First-principles data

With PBEsol+D3, we obtain for wurtzite HgTe a volume of 34 Å³/atom. Measurements on HgTe (F-43m) find a volume of 33.85 Å³/atom (diffraction).
With GGA-PBEsol, we obtain for a two-dimensional crystal of As<sub>2</sub>S<sub>3</sub> a conduction band minimum below the vacuum level of 3.5 eV.
Calculations on Cr<sub>2</sub>SbTe(11-20) surface [P-6m2] (4.0 Å thick) with LDA yield a N(E) within ~0.2 eV of E<sub>F</sub> of 0.598 states/eV per atom, a near-E<sub>F</sub> spin polarization of 15.44 % and a maximum site-projected spin moment of 3.667 μB.
Calculations on a neutral As vacancy defect in chalcopyrite MgSiAs<sub>2</sub> (32-atom supercell) with r²SCAN yield an average displacement of first-nearest-neighbor atoms away from the defect site of -0.191 angstrom and a maximum atomic displacement in the host lattice of 0.291 angstrom.
With GGA-PBE, we obtain for AgCuPdSn(100) surface [Pmn2<sub>1</sub>] (9.0 Å thick) a theoretical electronic band gap of 0.0 eV.
Calculations on InGaPAs(010) surface [Cm] (6.1 Å thick) with HSE06@PBE yield a theoretical minimum direct band gap of 1.285 eV.
With GGA-PBEsol, we obtain for TaWSi<sub>4</sub>(100) surface [C2/m] (12.0 Å thick) a WF of 4.3 eV.
Calculations on AgRu(11-20) surface [P-6m2] (6.7 Å thick) with GGA-PBE yield a surface energy γ of 1.2 J m-2.
With GGA-PBEsol, we obtain for ordered NaCl<sub>0.6</sub>Br<sub>0.4</sub> [C2/m] (remark: doubtful) a direction-averaged hole mass m<sub>h</sub> (harmonic mean) of 1.361 m₀.
With SevenNet-0 (machine-learned potential), we obtain for Ni<sub>3</sub>CuSn<sub>2</sub> [P-6m2] a heat of formation of -0.1 eV atom⁻¹.
Calculations on MoAg [P21/m] with GGA-PBEsol yield a volume of 16 Å³/atom.
Calculations on TaGaAs(001) surface [C2] (11.3 Å thick) with GGA-PBEsol yield a N(E) within ~0.2 eV of E<sub>F</sub> of 0.523 states/eV per atom.
Calculations on delafossite PdCoO<sub>2</sub>(11-20) surface [R-3m] (8.4 Å thick) with GGA-PBE yield a N(E) within ~0.2 eV of E<sub>F</sub> of 0.459 states/eV per atom.
With r²SCAN, we obtain for Co3Ni3Sn4Te3S [Cm] (remark: doubtful: it relaxed to a cell whose proportions differ from the given one's by over 8%) a volume of 19 Å³/atom.
Calculations on a (110)-oriented slab of LiZnN (~10 Å thick) with rSCAN yield a conduction band minimum below the vacuum level of 3.2 eV.
Calculations on the (10-11) surface of α-Al2O3 [R-3c] (9.9 Å film) with HSE06@PBE yield an IP of 8.5 eV.
Calculations on rutile HfO<sub>2</sub> with HSE yield a theoretical electronic band gap of 5.6 eV. Experiment gives HfO2 (phase not stated) a band gap of 5.8 eV (approximate).
With GGA-PBEsol, we obtain for Fe2Co2PtNi [Amm2] a heat of formation of -0.1 eV atom⁻¹.
With SevenNet-l3i5 (machine-learned potential), we obtain for Hf<sub>6</sub>CoNi<sub>3</sub>Si<sub>6</sub> [Cm] an incompressibility of 177 GPa.
With revTPSS, we obtain for Sr substituting for Ba in BaAlSi [P-6m2] (1 in 8) (remark: doubtful: it includes the strain energy of another functional's geometry) a substitution energy of 0.0 eV.
Calculations on a neutral W vacancy (site 1 of 2) in W3MoS8 [Imm2] (24-atom cell) with vdW-DF-cx yield a theoretical E<sub>LUMO</sub> − E<sub>HOMO</sub> of 0.106 eV.
With PW91, we obtain for the (110) surface of AlSb [F-43m] (6.6 Å film) an IP of 4.8 eV. Experiment gives it an ionisation energy of 5.22 eV (single crystal, (110) face, 2e+17 carriers per cm³, 300 K, p-type, photoemission threshold).
Calculations on BAlAsBi(11-20) surface [R3m] (5.9 Å thick) with MS2 yield a conduction band minimum below the vacuum level of 4.4 eV.
With RPBE, we obtain for monoclinic InGaO<sub>3</sub>(100) surface [C2/m] (12.7 Å thick) a conduction band minimum below the vacuum level of 4.5 eV.
Calculations on ordered PtGe<sub>0.5</sub>Si<sub>0.5</sub>(100) surface [Pmn2<sub>1</sub>] (7.3 Å thick) with SevenNet-l3i5 (machine-learned potential) yield a surface energy γ of 1.1 J m-2.
With LAK, we obtain for SnGeO4 [Cmmm] (remark: doubtful: it includes the strain energy of another functional's geometry) a heat of formation of -1.9 eV atom⁻¹.
With GGA-PBEsol, we obtain for NbMo(100) surface [Cmmm] (6.4 Å thick) an average nearest-neighbour interatomic distance of 2.627 angstrom, a z<sub>max</sub> − z<sub>min</sub> of the slab's atomic positions of 4.721 angstrom and a minimum interatomic distance of 2.605 angstrom.
With GGA-PBE, we obtain for Zr<sub>2</sub>CN [P-3m1] a volume of 13 Å³/atom.
With GGA-PBEsol, we obtain for the (110) surface of MgCdSe2 [I-42d] (4.2 Å film) a conduction band minimum below the vacuum level of 3.7 eV.
Calculations on the (001) surface of IrTe2 [C2/m] (9.0 Å film) with r²SCAN yield a WF of 4.6 eV. Experiment gives IrTe2 (P-3m1) a work function of 5.3 eV (single crystal, (001) face, 298 K, photoemission secondary-electron edge).
With LDA, we obtain for a (110)-oriented slab of GaAs (thickness ~10 Å, Sb replacing the outermost As atoms) an IP of 4.7 eV.
With r2SCAN+D4, we obtain for a two-dimensional crystal of Bi<sub>5</sub>SbSeTe<sub>8</sub> a conduction band minimum below the vacuum level of 4.4 eV.